An atomically thin sheet of platinum selenide (PtSe2) was studied in PBE (remark: without LO-TO splitting), where its highest phonon wavenumber at q = 0 (without LO–TO splitting) equals 223 1/cm.
tantalum vanadium sulfide (TaVS5) (Pm) (under 10 GPa pressure) was studied in PBEsol (remark: doubtful), where its shortest S–neighbor distance in the first coordination shell equals 2.166 Å.
An atomically thin sheet of ZrSeTe was studied in PBE (remark: without LO-TO splitting), where its highest phonon wavenumber at q = 0 (without LO–TO splitting) equals 237 1/cm.
barium lead titanium oxide (BaPbTi2O6) (Pmm2) (at the lattice parameters of SrPbTi2O6) was studied in LDA, where its theoretical band gap equals 2.05 eV.
Within LDA, a sheet of GeP (+1.5% biaxial strain in its plane) is found to have an electron affinity (EA) of 4.31 eV.
L12 Fe3Ga (Pm-3m) (spins alternating (111) planes) was studied in PW91, where its D(E) averaged from about 0.4 eV below to about 0.4 eV above EF equals 1.148 states/eV per atom and its largest on-site spin moment equals 1.663 μB. Experiment gives Fe3Ga (Fm-3m) an ordered moment of 1.7 μB (for Fe).
thortveitite-type Mg2As2O7 (C2/m) (+1.6% uniaxial strain along [100]) was studied in PBEsol, where its a-axis length equals 6.577 Å, its unit cell dimension b equals 8.571 Å, its cell length c equals 4.788 Å, its ρ_calc equals 3.919 g/cm³, its average nearest-neighbor distance equals 1.766 Å and its shortest Mg–neighbor distance in the first coordination shell equals 2.053 Å. In the lab, Mg2As2O7 (C2/m) shows a = 6.567, b = 8.524, c = 4.739 Å (X-ray diffraction, on the paper's own axes). In the lab, unstrained Mg2As2O7 (thortveitite type, C2/m) shows a density of 4.004 g/cm³ (X-ray density).
the Ni-Sn-Bi compound Ni2SnBi (P-6m2) was studied in PBE (remark: doubtful), where its mean magnitude of the group velocity on the Fermi surface equals 6.141 10⁵ m/s.
Within PBE, ordered TaSe1.5Te0.5 (P3m1) (remark: doubtful: it includes the strain energy of another functional's geometry) is found to have a formation energy of -0.66 eV/atom.
Within rSCAN, MnPd2Sb (P4/mmm) (spins ferromagnetic) is found to have a volume per atom of 16.7 Å^3/atom. Experimentally, MnPd2Sb (Fm-3m) has a volume of 16.57 Å³/atom (diffraction).
WC-type MoN (ε_[1-100] = +1%, uniaxial) was studied in PBE, where its volume per atom equals 10.2 Å^3/atom. Measurements on unstrained MoN (P63mc) find a volume of 10.01 Å³/atom (diffraction).
FeCoB2 (P21/m) (+2.4% biaxial strain in the (010) plane) was studied in PBEsol, where its a-axis length equals 3.992 Å, its unit cell dimension b equals 2.959 Å, its cell length c equals 5.643 Å, its ρ_calc equals 7.251 g/cm³, its average nearest-neighbor distance equals 1.971 Å and its shortest Fe–neighbor distance in the first coordination shell equals 2.108 Å.
Within PBEsol, ordered Sn0.5Ge0.5 (Imm2) (ε_[010] = +1.2%, uniaxial) is found to have a volume per atom of 28.8 Å^3/atom.
Within HSE06@PBE, LiC (Immm) (+1.5% biaxial strain in the (001) plane) is found to have a theoretical band gap of 4.69 eV.
Within vdW-DF-cx, TiTaGe2Si2 (C2) is found to have a theoretical band gap of 0.00 eV.
Within PBE, CuNiSeTe (Pmm2) (remark: doubtful: it includes the strain energy of another functional's geometry) is found to have a formation energy of 0.01 eV/atom.
antiperovskite Fe3NiN (ε_[110] = -0.75%, uniaxial) was studied in PBEsol (remark: doubtful), where its DOS at the Fermi level equals 1.097 states/eV per atom.
Within PBE, InBNAs (R3m) is found to have a D(E) averaged from about 0.2 eV below to about 0.2 eV above EF of 0.043 states/eV per atom.
C54 TiSi2 (Fddd) (-1.2% uniaxial strain along [100]) was studied in LDA, where its D(E) averaged from about 0.2 eV below to about 0.2 eV above EF equals 0.361 states/eV per atom, its ΔE vs. the undeformed cell equals 2.282 meV per atom and its uniaxial stress σ (positive in tension) equals -4.066 GPa.
Within PBE, WMoS3Se (P3m1) (+1.6% biaxial strain in the (0001) plane, other dimensions held) (remark: doubtful: the gap is so narrow that the bands may be crossed or inverted) is found to have a theoretical band gap of 0.12 eV.
Within CHGNet 0.3.0 (machine-learned potential), Sb2RuFeO6 (R3) (remark: without LO-TO splitting) is found to have a highest phonon wavenumber at q = 0 (without LO–TO splitting) of 557 1/cm.
Within r2SCAN+rVV10, the Hf-Pb compound HfPb (Pm-3m) is found to have a theoretical band gap of 0.00 eV.
Ni3Fe (P2/m) was studied in PET-OMat-S (machine-learned potential), where its volume per atom equals 11.0 Å^3/atom. Measurements on Ni3Fe (Pm-3m) find a volume of 11.14 Å³/atom (diffraction).
Within GFN1-xTB (tight binding), rutile (TiO2) ((100) biaxial strain, ε = +0.75%) is found to have a ΔE vs. the undeformed cell of 0.838 meV per atom and a mean in-plane stress σ∥ (positive = tensile) of 1.934 GPa.
zirconium sulfide (ZrS2) (P-3m1) ((0001) biaxial strain, ε = -0.75%) was studied in PBE+D3(BJ), where its total (electronic + ionic) dielectric constant equals 37.1. When unstrained ZrS2 (CdI2 type, P-3m1) is measured, the static permittivity is 34.5 (in the basal plane, 298 K, from oscillator fit to reflectance, infrared reflectance).
Within PET-OMAD-S (machine-learned potential), thortveitite (Sc2Si2O7) (C2/m) ((001) biaxial strain, ε = -1%) is found to have a volume per atom of 11.4 Å^3/atom. In experiments on unstrained Sc2Si2O7 (C2/m), the volume is 11.47 Å³/atom (diffraction).
ordered ZnSe0.5Te0.5 (Pm) (Pm configuration, 56% heteroatomic pairs) was studied in PBEsol, where its volume per atom equals 24.9 Å^3/atom.
Within PBE, Al4PAs3 (Amm2) is found to have a formation energy of -0.52 eV/atom.
Within PBE, strontium barium hafnium oxide (SrBaHf2O6) (P4/mmm) is found to have a formation energy of -3.38 eV/atom.
In2AlGaO6 (R3) (-1% biaxial strain in the (0001) plane) was studied in HSE06@PBE, where its theoretical band gap equals 3.59 eV.
Within PBE+D3(BJ), hafnium selenide (HfSe2) (P63mc) (at the lattice parameters of HfS2) is found to have a D(E) averaged from about 0.2 eV below to about 0.2 eV above EF of 0.113 states/eV per atom, an arithmetic mean of the Voigt and Reuss shear moduli of 36.38 GPa, a Young's modulus (Voigt–Reuss–Hill average) of 92.96 GPa, an elastic tensor component C11 of 143.0 GPa, an elastic tensor component C12 of 40.16 GPa and an elastic tensor component C13 of 36.49 GPa.
Within PBEsol, chromium aluminum boride (Cr3AlB4) (Pmmm) (+3% strain along [010], no Poisson relaxation) is found to have an average nearest-neighbor distance of 1.962 Å, a shortest B–neighbor distance in the first coordination shell of 1.738 Å and a d_max from B to its first coordination shell of 1.759 Å.